Calculated properties

## layered VLiO<sub>2</sub> (R-3m)
r2SCAN+rVV10 results
V/N: 8.7 Å³ per atom

## β-gallium monosulfide (P6<sub>3</sub>/mmc), r2SCAN+rVV10 optimized structure
QSGW with the vertex results
calculated smallest valence-to-conduction band separation at the same k-point: 3.36 eV
measured: smallest direct gap 3.05 eV

## CsCu2I3 (Cmcm)
PBEsol results
formation energy: -0.61 eV atom⁻¹

## Pb<sub>3</sub>Y<sub>5</sub> (P6<sub>3</sub>/mcm)
PBE+D3 results
formation energy: -0.63 eV atom⁻¹
measured: formation enthalpy -519 kJ/mol (give or take 0.037, by direct synthesis calorimetry)

## PdErSb (F-43m)
HSE06 results
bulk modulus K: 99 GPa

## hessite (disilver telluride)
HSE06 results
formation energy: -0.16 eV atom⁻¹
measured: formation enthalpy -36 kJ/mol, or -0.124 eV/atom (monoclinic, 298 K)

## zinc-blende cadmium(II) selenide (F-43m)
HSE06 results
orientation-averaged shear modulus G: 16.5 GPa
polycrystalline Young's modulus E: 44.7 GPa
isotropic Poisson ratio ν: 0.352
C<sub>11</sub>: 63.1 GPa
C<sub>12</sub>: 43.8 GPa
C<sub>13</sub>: 43.8 GPa
measured: CdSe (F-43m): Young's modulus 53 GPa (film, on GaSb (211)B substrate, nanoindentation); CdSe (P63mc): shear modulus 15 GPa (polycrystal, 298 K), Poisson's ratio 0.37

## α-strontium monoaluminate
r²SCAN results
formation energy: -3.34 eV atom⁻¹
measured: formation enthalpy -2325 kJ/mol (298 K, Barin's thermochemical tables)

## OsCa<sub>3</sub>LiO<sub>6</sub> (R-3c)
PBEsol results
V/N: 11.8 Å³ per atom
measured: volume 12.17 Å³/atom (290 K, diffraction)

## InBiBa<sub>2</sub>Se<sub>5</sub> (Cmc2<sub>1</sub>)
HSE06 results
lattice parameter a: 4.320 Å
lattice constant b: 19.329 Å
unit-cell parameter c: 13.332 Å
measured: a = 4.328, b = 19.117, c = 13.181 Å (293 K, diffraction, on the paper's own axes)

## stannite copper zinc tin selenide
optB88-vdW results
remark: without LO-TO splitting
maximum zone-center phonon frequency (no LO-TO splitting): 213 cm-1
measured: Cu2ZnSnSe4 (I-4): highest zone-centre phonon 236 cm⁻¹ (powder, Raman)

## BiTl<sub>2</sub>P<sub>2</sub>S<sub>7</sub> (C2/c)
revPBE results
remark: it relaxed far from the starting structure
calculated smallest valence-to-conduction band separation at the same k-point: 2.23 eV